Simulation summary

r²SCAN+rVV10 run on InTe in Fm-3m finished: formation energy from the elements = -0.39 eV/atom [measured: InTe (I4/mcm): formation enthalpy = -71.2 kJ/mol (298.15 K, direct synthesis in a calorimetric bomb)]
r²SCAN+rVV10 run on LaTlTe2 in R-3m, rhombohedral finished: net spin moment = 0.00 μB per atom
r²SCAN+rVV10 run on Na2TiF6 in P321 finished: mass per unit volume = 2.87 g/cm³, ΔE vs. competing phases = -46 meV per atom, crystal binding energy relative to isolated atoms = 4.88 eV/atom [measured: Na2TiF6 (hexagonal, P-3m1): density = 2.78 g/cm³]
PBEsol with the coupling to phonons run on AlZr in P4/mmm, tetragonal finished: electronic heat capacity coefficient γ_el = 5.55 mJ/(mol K²)
PBEsol, fully quasi-harmonic run on L12 scandium trialuminide finished: mean linear thermal expansion coefficient at room temperature (full QHA, PBEsol) = 13.7 ppm/K [measured: linear thermal expansion coefficient = 16 10⁻⁶/K (polycrystal, 298 to 1173 K, push-rod dilatometry)]
r²SCAN run on ZnCdLi2P2 in R3m, rhombohedral finished: largest principal value of the r2SCAN BTE lattice thermal conductivity tensor at room temperature = 4.21 W/m·K, phonon mean free path at 50% cumulative lattice thermal conductivity at room temperature (BTE, r2SCAN) = 72.4 nm, κ_L (avg., isotopically pure, 300 K, r2SCAN-BTE) = 4.29 W/m·K
HSE06 run on double perovskite NbLuBa2O6 finished: calculated bandgap energy = 4.54 eV
r²SCAN+rVV10 run on TaAgRb2S4 in Fddd, orthorhombic finished: incompressibility = 20 GPa
r²SCAN+rVV10 run on HgTl2SiSe4 in I-42m, tetragonal (remark: without LO-TO splitting) finished: highest phonon wavenumber at q = 0 (without LO–TO splitting) = 395 cm^-1
r²SCAN run on calcite-type scandium borate finished: mass per unit volume = 3.44 g/cm³, ΔE vs. competing phases = -18 meV per atom, crystal binding energy relative to isolated atoms = 7.02 eV/atom [measured: density = 3.45 g/cm³ (calcite type)]
HSE06 run on sodium metasilicate in Cmc21, orthorhombic (remark: without LO-TO splitting) finished: highest phonon wavenumber at q = 0 (without LO–TO splitting) = 1027 cm^-1
r²SCAN+rVV10 run on Tl2HgSnSe4 in I-42m finished: frequency of the lowest-lying optical mode = 25 cm^-1, max. Gamma-point phonon frequency (incl. LO/TO splitting) = 248 cm^-1, in-phase vibration frequency of Tl and its periodic replicas = 43 cm^-1